Ni$_5$Sc$_4$Sr [P4/mmm], (110) slab, film thickness 6.8 Å | WC | density of states within about 0.2 eV of the Fermi level 0.635 states/eV per atom
InCr$_2$Te$_4$ [I4$_1$/amd] | r2SCAN | density of states within about 0.4 eV of the Fermi level 0.328 states/eV per atom | spin polarisation near the Fermi level 72.74 % | largest spin moment on one atom 3.582 μB
bismuth niobate [C2/c], (010) slab, film thickness 5.6 Å | PBEsol | ionization potential 7.5 eV
Ga$_3$In$_4$N$_7$ [Cm], S incorporated on the N sublattice (site 6 of 7), 1 of 21 replaced | PBEsol | substitution energy 0.3 eV
NiWO4 [P2/c], C substituting for O (next to 2 Ni and 1 W), 1 in 16 | HISS (remark: not the ground state) | calculated widest gap near the Fermi level 2.320 eV | calculated gap between filled and empty levels 2.320 eV | net spin moment of the cell 8 μB | largest spin moment on one atom 1.787 μB [measured: NiWO4 (P2/c): optical gap = 3.0 eV (from a Tauc plot that assumes an indirect gap, at room temperature, by optical absorption, on a platelet of compacted powder)]
CuCdGaS3 [Cm], (010) surface, 5.7 Å film | PBEsol | ionization potential 5.2 eV
Mg6AgGa [Fmmm] | PBEsol (remark: doubtful: the k-mesh, or the interpolation on it, may be too coarse) | lattice constant a 6.474 Å | lattice constant b 6.434 Å | lattice constant c 15.64 Å
ScZr9In2 [P4/mmm], neutral Zr-on-In antisite, 24-atom cell | MS0 | density of states within about 0.4 eV of the Fermi level 1.197 states/eV per atom
TaWO4 [Cm] | HSE06+D3(BJ) (remark: doubtful: it includes the strain energy of another functional's geometry) | formation energy -2.0 eV per atom
Ta2NbO6 [P42/mnm], (100) surface, 9.9 Å film | PBEsol | electron affinity 4.7 eV
PtBa$_2$As$_2$ [C2/m], (010) slab, film thickness 4.3 Å | HSE06 | calculated band gap 0.8 eV
Al$_6$Ni$_3$PtCo$_2$ [P2/m], (100) slab, film thickness 6.1 Å | AM05 | largest spin moment on one atom 0.001 μB
In$_2$NP [Cm], neutral In-site vacancy (site 5 of 6), 36-atom supercell | WC (remark: doubtful: the moment doesn't fit the electron count, so bands are partly filled on this k-mesh) | calculated gap between filled and empty levels 0.000 eV
Al$_4$NiY$_2$Si$_2$ [I4/mmm] | r2SCAN | lattice constant a 4.100 Å | lattice constant c 19.19 Å | density 4.125 g/cm³ | mean distance to the nearest neighbour 2.604 Å | shortest distance between two atoms 2.429 Å
SiC$_3$O$_8$ [C2] | r2SCAN | mean distance from Si to its 4 nearest neighbours 1.637 Å | mean distance from C to its 4 nearest neighbours 1.396 Å
Ga$_3$La [C2/m], (001) slab, film thickness 20.8 Å | r²SCAN+D4 | surface energy 1.2 J/m²
Mg3Sc4Hf [P4/mmm] | PBEsol | lowest optical phonon at the zone centre (negative if imaginary) 62.93 cm⁻¹
Nb$_3$TaAsP$_3$ [Cm], neutral As antisite on the Nb site (site 1 of 6), 32-atom supercell | LDA | density of states within about 0.4 eV of the Fermi level 0.369 states/eV per atom
CoMg$_4$ [I4/m], Li incorporated on the Mg sublattice, 1 of 20 replaced | SOGGA | substitution energy 0.3 eV
K$_2$Rb$_2$OBr$_2$ [I4/mmm], (001) slab, film thickness 8.6 Å | LDA | surface energy 0.1 J/m²
uranium trisilicide [Pm-3m] | PBEsol | lattice constant a 3.985 Å [measured: a = 4.04 Å (Cu3Au type)]
Nb2W3Mo2 [R-3m], neutral Mo-on-Nb antisite, 28-atom cell, from the pure elements | r²SCAN-L (remark: doubtful: it includes the strain energy of another functional's geometry) | formation energy 0.2 eV
AlIr$_2$Mg$_2$ [Immm], (010) slab, film thickness 8.3 Å | WC | density of states within about 0.2 eV of the Fermi level 0.902 states/eV per atom
AuTiHfN [Cmcm], (001) slab, film thickness 8.6 Å | rev-vdW-DF2 | density of states within about 0.2 eV of the Fermi level 0.558 states/eV per atom
Al$_5$P$_2$As$_2$Sb [Cm], (010) slab, film thickness 4.0 Å | PET-OMAD-S (machine-learned potential) | surface energy 0.7 J/m²
SnPb$_4$SeTe$_4$ [R-3m], (11-20) slab, film thickness 6.7 Å | r²SCAN+rVV10 | work function 4.2 eV
Pt$_5$Rh [Cmmm] | r2SCAN | volume 15 Å³ per atom
Ni$_3$Pt$_4$W$_2$ [C2/m] | PBEsol+DMFT | largest lasting moment of a d shell in the paramagnet 0.085 μB | largest instantaneous moment of a d shell 1.039 μB | mass enhancement of the quasiparticles 1.189
Sc2ZrIn, (100) film, about 13 Å thick ({110} on the underlying tetragonal axes) | PBEsol | work function 3.5 eV
ScZrTiAl [P4/nmm], neutral Zr-on-Ti antisite, 32-atom cell | r2SCAN | mean outward shift of the defect site's first shell of neighbours 0.045 Å | largest shift of a host atom 0.061 Å
MgRhIn2 [Cmcm], (001) surface, 4.2 Å film | HSEsol (remark: doubtful: it includes the strain energy of another functional's geometry) | surface energy 1.2 J/m²
MoTa$_7$Si$_4$ [Imma], two widely spaced dopants | LDA | density of states within about 0.4 eV of the Fermi level 0.643 states/eV per atom